Within DFT-HSE06, NaBiSiO5 in C2/c is found to have a computed minimum direct band gap of 2.72 eV and a computed band-gap energy (incl. SOC) of 2.76 eV.
Within r²SCANh, alpha-Bi2O3 in P21/c is found to have a formation enthalpy of -1.2 eV/atom. As measured, it has a formation enthalpy of -573.9 kJ/mol.
titanium tungsten carbide (Ti3WC4) in P6_3/mmc (pH: 1) was studied in a Pourbaix diagram (r²SCAN, with tabulated energies of ions and oxides), where its ΔG_pbx (pH 1, 0.3 V) equals 1.88 eV/atom, its atomic fraction lost to dissolution or gas evolution at pH 1 and 0.3 V (excluding O and H) equals 88 % and its volume of oxygen-bearing solid decomposition products relative to the original volume at 0.3 V and pH 1 equals 0.7.
Within DFT-HSE06, gallium tantalate in I4_1md is found to have a computed minimum direct band gap of 4.05 eV.